DFT results

ZrS (space group #194) by MACE-MPA-0 (machine-learned potential) -> lowest q = 0 optical phonon frequency ν_opt (minus sign if imaginary) 150.3 1/cm
Al2NP (space group #156), under biaxial strain of -1.2% in the (0001) plane by GGA-PBEsol -> computed band gap 0.00 eV
Zn2CdSe3 (space group #36), at the lattice parameters of Zn2CdS3 by HSE06@PBE -> computed E_g (direct) 2.572 eV
BiSbTe3, ultrathin sheet by RPBE -> E_vac − E_VBM 5.03 eV
AuCu3Sn4 (space group #12), (001) in-plane biaxial strain of +1.6%, no out-of-plane cell relaxation by r²SCAN -> N(E) within ~0.2 eV of E_F 0.318 states/eV per atom, strain energy 6.116 meV per atom, average in-plane stress (σ_xx + σ_yy)/2 (tensile > 0) 2.979 GPa
SiC (space group #187) by r2SCAN+D3(BJ) -> volume 8.9 Å³/atom; vs lab value: SiC (R3m): volume = 10.33 Å³/atom (diffraction)
InP (space group #194) by r²SCAN (remark: doubtful: it includes the strain energy of another functional's geometry) -> ΔH_f -0.04 eV/atom; vs lab value: InP (F-43m): formation enthalpy = -88.7 kJ/mol (298 K)
CoPtBr4, ultrathin sheet by GGA-PBE -> magnetization M 0.54 μB/atom
CdPbSSe (space group #160) by PBE0 -> computed E_g (direct) 2.117 eV
K2CuAs (space group #63), external pressure of 3 GPa by PBEsol0 -> computed band gap 2.57 eV
cubic SrTiO3 (space group #221), -0.5% uniaxial strain parallel to [001] by GGA-PBEsol -> ρ_calc 5.167 g/cm³, average nearest-neighbor distance ⟨d_NN⟩ 2.105 angstrom, smallest first-neighbour distance of strontium 2.750 angstrom, maximum first-shell bond length around strontium 2.758 angstrom, ⟨ε_⊥⟩ 0.117 %; vs lab value: unstrained SrTiO3 (Pm-3m): density = 5.13 g/cm³ (synthetic)
GaS, ultrathin sheet, biaxial in-plane strain ε = +3.6% by GGA-PBEsol -> E_vac − E_VBM 6.02 eV
Cd2STe (space group #123) by GGA-PBE (remark: without LO-TO splitting) -> maximum zone-center phonon frequency (no LO-TO splitting) 155 1/cm
AuMn (space group #129) by GGA-PBEsol (remark: not the ground state) -> ρ_calc 13.60 g/cm³, average nearest-neighbor distance ⟨d_NN⟩ 2.653 angstrom, a 3.284 angstrom, c 5.705 angstrom, ⟨d_NN⟩ (Mn site, 12-fold coordination) 2.825 angstrom
WMoO6, ultrathin sheet, +1.5% uniaxial strain along the shortest lattice vector by rev-vdW-DF2 -> hole conductivity effective mass (directional harmonic mean) 1.137 m0, strain energy 2.190 meV per atom, uniaxial stress (tension positive) 2.604 N/m
Mo4SeTe7 (space group #156) by DFT-LDA -> computed band gap 0.32 eV
Ga5As3Sb2 (space group #160), under biaxial strain of -0.5% in the (0001) plane by GGA-PBE -> volume 26.1 Å³/atom
Cu4HfS4 (space group I-42m) by PET-OMAD-S (machine-learned potential) (remark: without LO-TO splitting) -> maximum zone-center phonon frequency (no LO-TO splitting) 422 1/cm
Li2NiCuO4 (space group #10) by WC -> N(E) within ~0.2 eV of E_F 0.149 states/eV per atom
CoNiSi4 (space group #12), +3% uniaxial strain parallel to [001] by PET-MAD-S 1.6 (machine-learned potential) -> volume 12.8 Å³/atom
Ba4Ta2O9 (space group P63/m), +1.2% biaxial strain in the (0001) plane by r²SCAN -> computed band gap 4.59 eV
Cs2Al2Br3Cl3 (space group Fmm2), on the lattice of Cs2Tl2Br3Cl3 by GGA-PBEsol (remark: doubtful: a control may not isolate what it is meant to, or may not be quite as described) -> average nearest-neighbor distance ⟨d_NN⟩ 2.665 angstrom
MnP-type NiSi, under biaxial strain of +1.6% in the (001) plane by DFT-LDA -> strain energy 5.874 meV per atom, average in-plane stress (σ_xx + σ_yy)/2 (tensile > 0) 4.921 GPa
fluorite-type AuGa2 by GGA-PBE -> volume 20.0 Å³/atom; vs lab value: volume = 18.57 Å³/atom (diffraction)
Sn5GeSi2 (space group #8) by GGA-PBE -> volume 30.5 Å³/atom
brannerite-type CuV2O6 (space group #12) by LAK (remark: not the ground state) -> maximum local spin moment 0.709 μB; vs lab value: CuV2O6 (triclinic, P-1): ordered moment = 0.7 μB (for Cu, 0 K, powder neutron diffraction with NMR extrapolation)
Al2PAs (space group #46) by GGA-PBEsol -> ΔH_f -0.50 eV/atom
CoNiGeSi (space group #26), -4.5% uniaxial strain parallel to [100] by DFT-LDA -> volume 11.9 Å³/atom
Mg5Zn2S7 (space group Immm) by GGA-PBEsol -> ΔH_f -1.21 eV/atom
CaRuO2S (space group #123) by GGA-PBEsol -> N(E) within ~0.2 eV of E_F 0.526 states/eV per atom
NbP (space group #109) by GGA-PBEsol -> a 3.319 angstrom, c 11.28 angstrom, ρ_calc 6.618 g/cm³, average nearest-neighbor distance ⟨d_NN⟩ 2.518 angstrom, smallest first-neighbour distance of niobium 2.518 angstrom, maximum first-shell bond length around niobium 2.524 angstrom; vs lab value: a = 3.334, c = 11.378 Å (β, NbAs type), density = 6.5 g/cm³ (tetragonal, 298 K)
HfTiV2Se8 (space group #35) by AM05 -> volume 22.0 Å³/atom